Formula & Symmetry & Case & Theory & Remark & Magnetic moment [μB/atom] & measured \\
\hline
Fe₂PCl & - & sheet & PBEsol & doubtful & 1.07 & - \\
Fe3Ni2 & Fmmm & -0.5% biaxial strain in the (001) plane & PBEsol & - & 1.64 & unstrained Fe0.6Ni0.4 (alloy, Fm-3m): saturation moment per atom = 1.673 μB (5 K, SQUID magnetometry) \\
Mn₂SeTe & - & sheet & PBE & - & 0.70 & - \\
Ni₂MnScP₂ & Pmn2₁ & - & PBEsol & - & 0.52 & - \\
TiCrO3 & R3c & - & SCAN & doubtful & 0.40 & - \\
MnNaSiO₄ & Pnma & - & PBE+U & - & 0.57 & - \\
Cr₂F₃Cl₃ & - & sheet, +2.4% uniaxial strain in its plane, at right angles to a shortest lattice vector, other dimensions held & PBEsol & - & 0.75 & - \\
HgFeGe2O6 & C222 & - & PBE+U & - & 0.00 & - \\